Computed values

According to MACE-MPA-0 (machine-learned potential), zincblende ZnTe ((001)-plane biaxial strain: -0.75%) has a volume of 29.7 Å³ per atom. Experimentally, unstrained ZnTe (F-43m) has a volume of 28.22 Å³/atom (diffraction).

According to PBE+D3(BJ), SbB7N8 (Pmm2) (on the lattice of AlB7N8) has a mean distance to the nearest neighbour of 1.471 Å and a mean distance from the Sb site to its 3 nearest neighbours of 1.770 Å.

According to GGA-PBEsol, lanthanum yttrium aluminum oxide (LaYAl2O6) (#155) (-3% (10-10) biaxial strain, out-of-plane dimension fixed) has a mean in-plane stress, positive in tension of -16.62 GPa.

According to PBEsol0, Pb3S2Se (#164) has a computed smallest direct gap of 1.260 eV.

According to MACE-MPA-0 (machine-learned potential), TaNbCN (#25) (remark: without LO-TO splitting) has a highest zone-center phonon of 538 cm⁻¹.

According to PBE+D3(BJ), Na2BaNBr (#123) ((110)-plane biaxial strain: +3%) has a density of states within about 0.2 eV of the Fermi level of 0.276 states/eV per atom.

According to WC, CsCl-type LiAu (Pm-3m) has a density of states within about 0.2 eV of the Fermi level of 0.249 states/eV per atom.

According to DFT-LDA, ordered NaMg0.5Hg0.5 (#194) has a formation energy of -0.16 eV per atom.

At the PET-MAD-S 1.6 (machine-learned potential) level, Sn3Ge4Te7 (C2/m) shows a shear modulus (Hill average) of 26.98 GPa, a Young's modulus (Hill average) of 65.95 GPa, a Poisson's ratio (Hill average) of 0.222, a longitudinal speed of sound in a polycrystal of 3.474 km/s, a transverse speed of sound in a polycrystal of 2.076 km/s and an elastic Debye temperature of 222.2 K.

According to GGA-PBE, a 2D sheet of MoSSe has a mean distance to the nearest neighbour of 2.452 Å, a height between the outermost atoms of 3.420 Å, a lattice constant a of 3.251 Å, a lattice constant b of 16.87 Å and a mean distance from the Mo site to its 6 nearest neighbours of 2.478 Å.

At the GGA-PBEsol level, ordered Ta0.25Nb0.75As0.5P0.5 (#8) ((001)-plane biaxial strain: +1%) shows a volume of 16.5 Å³ per atom.

At the GGA-PBEsol level, ordered Ba0.5Sr0.5TiO3 (#123) ((100)-plane biaxial strain: +2.4%) shows a lattice constant c of 8.054 Å, a density of 5.498 g/cm³, a mean distance to the nearest neighbour of 2.136 Å, a shortest distance from Ti to its first shell of neighbours of 1.939 Å, a longest distance from Ti to its first shell of neighbours of 2.054 Å and a strain normal to the (100) plane of -1.444 %.

At the GGA-PBE level, Si2GeO6 (#21) (+3% (001) biaxial strain, out-of-plane dimension fixed) shows a mean distance to the nearest neighbour of 1.660 Å, a shortest distance from Si to its first shell of neighbours of 1.646 Å and a longest distance from Si to its first shell of neighbours of 1.647 Å.

According to GGA-PBEsol, ordered KBr0.75Cl0.25 (#229) has a density of 3.045 g/cm³, a mean distance to the nearest neighbour of 3.368 Å, a lattice constant a of 7.779 Å and a mean distance from the K site to its 8 nearest neighbours of 3.368 Å.

According to SCAN, PbSnHfNbO6 (#216) has a density of states within about 0.2 eV of the Fermi level of 0.425 states/eV per atom.

According to DFT-LDA, PtMoSe3Te (#156) (remark: doubtful: it includes the strain energy of another functional's geometry) has a formation energy of -0.22 eV per atom.

At the GLLB-SC level, ordered SrHf0.5Ti0.5O3 (#123) (remark: doubtful) shows a hole mass (harmonic mean over directions) of 1.502 m_e.

At the PBE0 level, ordered Mg0.5Zn0.5In2O4 (#216) shows a computed band gap of 3.70 eV.

According to DFT-LDA, hafnium niobium selenide (HfNbSe4) (#115) has a density of states within about 0.2 eV of the Fermi level of 0.837 states/eV per atom.

According to SevenNet-0 (machine-learned potential), Sc3FeBC3 (#8) has a volume of 11.6 Å³ per atom.

At the r²SCAN level, hexagonal CsCdBr3 ([0001] axis strained by +1%, remaining dimensions unchanged) (remark: doubtful) shows a hole mass (harmonic mean over directions) of 0.970 m_e.

At the LDA+SOC level, cubic Laves phase HfZn2 shows a density of states within about 0.2 eV of the Fermi level of 1.120 states/eV per atom.

According to GGA-PBEsol, the W-Pb compound WPb2 (#180) ((0001)-plane biaxial strain: -1%) has a density of states within about 0.2 eV of the Fermi level of 0.595 states/eV per atom, an energy relative to the unstrained cell of 1.809 meV/atom and a mean in-plane stress, positive in tension of -1.564 GPa.

According to GGA-PBE, iridium cobalt silicide (IrCo3Si4) (#146) (+1% uniaxial deformation along [0001]) has a lowest optical phonon at the zone centre (negative if imaginary) of 130.8 cm⁻¹.

At the r²SCAN+D4 level, WZ AlAs ([11-20] axis strained by -3.6%, remaining dimensions unchanged) shows a computed smallest direct gap of 2.415 eV. In experiments on unstrained AlAs (zincblende, F-43m), the smallest direct gap is 3.0 eV.

At the GGA-PBE level, NiPdGeSi (#6) shows a density of states within about 0.2 eV of the Fermi level of 0.258 states/eV per atom.

According to GGA-PBE, WGeSi (#107) has a lattice constant a of 3.286 Å, a lattice constant c of 8.081 Å, a density of 10.83 g/cm³, a mean distance to the nearest neighbour of 2.648 Å, a shortest distance from Ge to its first shell of neighbours of 2.646 Å and a longest distance from Ge to its first shell of neighbours of 2.710 Å.

At the GGA-PBEsol level, manganese sulfide (MnS2) (#227) shows a magnetic moment of 0.94 μB per atom.

According to GGA-PBE, Ge2N2O (Cmc21) (-3% biaxial strain in the (010) plane) (remark: doubtful) has a hole mass (harmonic mean over directions) of 1.379 m_e and an energy relative to the unstrained cell of 18.06 meV/atom.

According to GGA-PBE, a 2D sheet of magnesium tin sulfide (MgSnS2) (εxx = +4%, other strain components zero, x ∥ shortest lattice vector) has an energy relative to the unstrained cell of 8.902 meV/atom and a uniaxial stress, positive in tension of 2.134 N/m.

According to GGA-PBE, lanthanum yttrium aluminum oxide (LaY2AlO6) (#156) has a formation energy of -3.06 eV per atom.

At the GGA-PBEsol level, the Hf-Zr-Pb compound Hf2Zr3Pb (#187) shows a volume of 22.7 Å³ per atom.